We ran SevenNet-0 (machine-learned potential) on ordered Ge0.5Si5.5C in R3m, rhombohedral (under uniaxial strain of -2.4% in the [0001] direction, other dimensions fixed) and found that its lowest Γ-point phonon frequency excluding acoustic modes (imaginary reported as negative) is 51.52 cm^-1.
When beta-molybdenum monoboride ((010) in-plane biaxial strain of +1%, no out-of-plane cell relaxation) is calculated with DFT-HSE06, the density of states within about 0.2 eV of the Fermi energy is 0.343 states/eV per atom, the mean carrier speed at the Fermi energy is 7.363 10⁵ m/s, the strain energy is 4.815 meV/atom and the average in-plane stress (tensile positive) is 7.574 GPa.
When Hg2PbSeTe2 in P3m1, trigonal is calculated with vdW-DF2, the density of states within about 0.2 eV of the Fermi energy is 0.487 states/eV per atom.
When ordered Mg0.5Hg0.5O in R-3m, rhombohedral (uniaxially strained by +2.4% along [0001]) is calculated with vdW-DF-C09, the strain energy is 8.684 meV/atom and the uniaxial stress (+ tensile, − compressive) is 8.649 GPa.
We ran DFT (LDA) on ZrMo2SiC4 in P3m1 and found that its density of states within about 0.2 eV of the Fermi energy is 0.347 states/eV per atom.
Measurements on ZrAs (P63/mmc) find a resistivity of 393 μΩ cm (powder, 300 K, four-lead). When TiP-type zirconium monoarsenide is calculated with DFT-PBEsol, the phonon-limited in-plane resistivity ρ_ab at 300 K is 27.60 uOhm cm, the c-axis ρ_e-ph at 300 K is 40.40 uOhm cm, the λ_e-ph is 0.214 and the electron mean free path at 300 K is 9.719 nm.
We ran DFT-PBEsol on As2KMg3PZn in Pmm2, orthorhombic (remark: doubtful) and found that its average electron effective mass is 0.22 m0.
We ran BEEF-vdW on AgCd2GaSe4 (silver cadmium gallium selenide) in I-42m, tetragonal and found that its volume per atom is 28.5 Å³ per atom.
We ran DD-PBE0 on O9Se4 in R-3, rhombohedral (-1% (0001) biaxial strain) and found that its calculated direct band gap is 3.356 eV.
We ran EV93 on Al6N5P in P31m, trigonal and found that its calculated band gap E_g is 3.58 eV.
We ran rSCAN on Cs4AgI3 (cesium silver iodide) in Cmmm, orthorhombic and found that its volume per atom is 58.8 Å³ per atom.
We ran HSE12 on Cd3Hg3SSe2Te3 in Cm, monoclinic (remark: doubtful: it includes the strain energy of another functional's geometry) and found that its ΔE_mix vs. Cm Cd3Hg3Se2Te4 and Cm Cd3Hg3Se2S4 is 12.42 meV/atom.
We ran DFT-r2SCAN on the Hf-Zr-Cu compound Hf2ZrCu in P4/mmm, tetragonal and found that its phonon-limited in-plane resistivity ρ_ab at 300 K is 38.50 uOhm cm, its c-axis ρ_e-ph at 300 K is 95.93 uOhm cm, its λ_e-ph is 0.370 and its electron mean free path at 300 K is 4.265 nm.
When B2 TiCu in Pm-3m is calculated with WC (remark: doubtful: a missing or small moment may come from starting with too little spin, or none), the density of states within about 0.2 eV of the Fermi energy is 1.888 states/eV per atom and the mean carrier speed at the Fermi energy is 1.960 10⁵ m/s.
When the Ta-W compound Ta4W in R-3m, rhombohedral is calculated with DFT (LDA), the density of states within about 0.2 eV of the Fermi energy is 1.005 states/eV per atom.
We ran DFT-r2SCAN on NaRbK2OI2 in I4mm and found that its average electron effective mass is 0.36 m0.
When N2SeZr2 in P6_3/mmc, hexagonal (at 4 GPa) is calculated with DFT (LDA), the lowest Γ-point phonon frequency excluding acoustic modes (imaginary reported as negative) is 81.99 cm^-1.
We ran DFT-PBEsol on the Ti-Ir-Ru-Cu compound TiIrRuCu in Pmmm, orthorhombic and found that its lowest Γ-point phonon frequency excluding acoustic modes (imaginary reported as negative) is 134.4 cm^-1, its λ_e-ph is 0.413 and its electron mean free path at 300 K is 4.517 nm.
We ran HSE06+D3(BJ) on PbZnBr2I2 in C2/m and found that its lowest Γ-point phonon frequency excluding acoustic modes (imaginary reported as negative) is 40.62 cm^-1.
When ordered MgSe0.125S0.125Te0.75 in Pm, monoclinic (uniaxially strained by +1% along [010]) is calculated with DFT-PBEsol, the strain energy is 0.322 meV/atom and the uniaxial stress (+ tensile, − compressive) is 0.333 GPa.
We ran DFT-HSE06 on ordered Zr0.5Ti1.5Pd in Amm2, orthorhombic and found that its volume per atom is 16.9 Å³ per atom.
When orthorhombic CuGeO3 in Pmma (-0.5% uniaxial strain along [010]) is calculated with CHGNet 0.3.0+D3(BJ) (machine-learned potential) (remark: not the ground state), the lowest Γ-point phonon frequency excluding acoustic modes (imaginary reported as negative) is 44.69 cm^-1.
We ran vdW-DF-C09 on the Sc-Ru-Ni compound Sc2RuNi in Fm-3m, cubic and found that its compression modulus is 146 GPa.
We ran DFT-PBEsol on ordered In0.25Ga0.25Al0.5Sb0.75As0.25 in Cm, monoclinic and found that its volume per atom is 28.6 Å³ per atom.